hexagonal MoSi2 / LDA / volume: 13.0 Å³/atom [experiment: MoSi2 (I4/mmm): volume = 13.42 Å³/atom (diffraction)]
Ga2InSb3 (gallium indium antimonide) (P3m1, trigonal), (11-20)-oriented surface, 6.6 Å thick layer / PBEsol / ionization potential: 4.64 eV
CoAgAl2 (P4/mmm), (110) surface, 6.0 Å film / PBEsol / mean distance to the nearest neighbour: 2.515 Å / distance between the film's outermost nuclei: 4.151 Å / shortest distance between two atoms: 2.375 Å
SnS (tin sulfide) (Pnma, orthorhombic), (010)-oriented surface, 6.0 Å thick layer / LDA / electron affinity: 4.29 eV [experiment: SnS (Pnma): electron affinity = 3.65 eV (single crystal, 300 K, XPS and IPES)]
Ni2In3 intermetallic (P-3m1, trigonal), (0001)-oriented surface, 21.5 Å thick layer / r²SCAN+SOC / work function: 4.27 eV
ordered In0.5Ga0.5N (P3m1, trigonal), neutral Ga-site vacancy (site 1 of 3), 36-atom host supercell, chemical potentials taken from the elemental phases / PBE (remark: doubtful: it includes the strain energy of another functional's geometry) / formation energy: 7.07 eV
GeSi3C3Sn (Pmm2, orthorhombic) / PBE+D3(BJ) / density of states within about 0.4 eV of the Fermi level: 0.095 states/eV per atom
GeBiSbTe4 (R3m, rhombohedral), two-dimensional (2D) nanosheet, 2-layer-thick film / LDA (remark: doubtful: so small a gap may close between the k-points) / calculated band gap: 0.02 eV [experiment: bulk GeBiSbTe4 (trigonal, R-3m): band gap = 0.2 eV]
TiBr3 (titanium bromide) (R-3, rhombohedral), two-dimensional (2D) nanosheet, 2-layer-thick film / PBE+D3(BJ) / work function: 4.96 eV
HfGeTe4 (110) surface (Cmc2_1, orthorhombic), 11.5 Å thick layer / PET-OMat-S (machine-learned potential) / surface energy: 0.50 J/m2
GeSi2N4 (010) surface (P2_1/m, monoclinic), 4.4 Å thick layer / PET-OMAD-S (machine-learned potential) / surface energy: 2.66 J/m2
TiVC2 (titanium vanadium carbide) (R-3m, rhombohedral), (10-10)-oriented surface, 3.5 Å thick layer / PBE / mean distance to the nearest neighbour: 1.983 Å / distance between the film's outermost nuclei: 2.259 Å / shortest distance between two atoms: 1.935 Å